Formula	Symmetry	System	Theory	Remark	Formation energy [eV per atom]	expt.
trigonal InAl₂As₃	P3m1, No. 156	-	PET-OMat-S (machine-learned potential)	-	-0.37	-
monoclinic HfTa₃O₈	C2/m, No. 12	-	PBEsol	-	-2.87	-
scheelite-type BaWO₄	I4₁/a, No. 88	-	PBE	-	-2.66	formation enthalpy = -402 kcal/mol (298 K)
Sn4Te5SSe2	-	sheet	PBEsol	-	-0.14	-
vacancy-ordered double perovskite Rb₂TiCl₆	Fm3̄m, No. 225	-	LDA	doubtful: it includes the strain energy of another functional's geometry	-2.00	formation enthalpy = -1778 kJ/mol, or -2.048 eV/atom (powder, 298.15 K, National Bureau of Standards evaluation of solution calorimetry and decomposition pressures)
Cs2H2SeSO8	Pc	-	PBEsol	-	-1.44	-
monoclinic AlIn₃PAs₂Sb	Pm, No. 6	-	PBE	-	-0.24	-
tetragonal LiO₄I	I4₁/a, No. 88	free-standing 2D crystal, 1 ML	PBEsol+D3	-	-0.41	-